DFT results

crystal; symmetry; method; mean atomic volume [Å3/atom]; measured
titanium dioxide; Pmmn, no. 59; rev-vdW-DF2; 11.4; TiO2 (P42/mnm): volume = 10.40 Å³/atom (diffraction)